Computed values

[r²SCAN] Si4GeSn3 in Cm, biaxial ε∥ = -1.2%, (001) plane: cell volume per atom = 25.3 Å3/atom
[GGA-PBEsol] InBAs2 in P3m1: cell volume per atom = 20.2 Å3/atom
[GGA-PBEsol] AuAgAl4 in Cccm: cell volume per atom = 17.2 Å3/atom
[GGA-PBEsol] GeSi2 in Imma, pressurized to 4.5 GPa: cell volume per atom = 20.0 Å3/atom
[GGA-PBE] CaCd2As2 in P-3m1: cell volume per atom = 24.8 Å3/atom [experiment: volume = 23.99 Å³/atom (diffraction)]
[GGA-PBE] PdAuSn2 in P-3m1, ε_[0001] = +1%, uniaxial: cell volume per atom = 22.1 Å3/atom
[SevenNet-0 (machine-learned potential)] NaLi2CuS2 in P-6m2: cell volume per atom = 16.4 Å3/atom
[GGA-PBE] InAl2BAs4 in P3m1: cell volume per atom = 22.5 Å3/atom
[GGA-PBE] TiWN2 in P4/mmm: cell volume per atom = 9.9 Å3/atom
[PET-OMat-S (machine-learned potential)] Li2NiAlO4 in C2/m, biaxial ε∥ = -3%, (001) plane: cell volume per atom = 8.3 Å3/atom
[GGA-PBEsol] Na5AgTe3 in P-62m: cell volume per atom = 32.3 Å3/atom
[GGA-PBEsol] CoGe2 in Cmce, pressurized to 4 GPa: cell volume per atom = 13.7 Å3/atom
[WC] Ge3Si5 in Amm2, biaxial ε∥ = +2%, (100) plane: cell volume per atom = 21.7 Å3/atom
[PET-MAD-S 1.6 (machine-learned potential)] LaScO3 in P63/mmc: cell volume per atom = 15.0 Å3/atom [experiment: LaScO3 (Pnma): volume = 13.31 Å³/atom (diffraction)]
[PET-OMAD-S (machine-learned potential)] TiSnS4 in I-4: cell volume per atom = 25.7 Å3/atom
[PET-OMat-S (machine-learned potential)] AgIn5Te8 in C2, pressurized to 2 GPa: cell volume per atom = 34.2 Å3/atom